DFT results

Within PBE+D3(BJ), monoclinic GeSiO4 [P2/c, No. 13] ((001) biaxial strain, ε = +2%) is found to have a computed direct band gap of 2.453 eV.
tetragonal LiTiO3 [P4mm, No. 99] was studied in PBEsol, where its lowest Γ-point phonon frequency excluding acoustic modes (imaginary reported as negative) equals 166.0 cm^-1.
Within PET-MAD-S 1.6 (machine-learned potential), monoclinic HfO2 is found to have a mean atomic volume of 12 Å³/atom. Experimentally, it has a volume of 11.53 Å³/atom (diffraction).
Within LDA, a free-standing 2D crystal of Si3H (in-plane strain: +2%, biaxial) is found to have a separation of the outermost nuclei along the surface normal of 9.959 Å, a minimum first-shell distance around H of 1.507 Å and a longest center-to-vertex distance in the H coordination polyhedron of 1.507 Å.
Within PBEsol, tetragonal BaCuHfO4 [I4mm, No. 107] is found to have a mean atomic volume of 13 Å³/atom.
Within r2SCAN, a free-standing 2D crystal of WMoS4 is found to have a conduction band minimum below the vacuum level of 5.8 eV.
hexagonal IrCuAl6 [P-6m2, No. 187] (at 2.5 GPa) was studied in PBEsol, where its computed energy gap equals 0.0 eV.
Within AM05, cubic SbSe [Fm-3m, No. 225] is found to have a DOS within ~0.2 eV of E_F of 0.689 states/eV per atom and an avg. Fermi velocity v_F of 11.48 10⁵ m/s.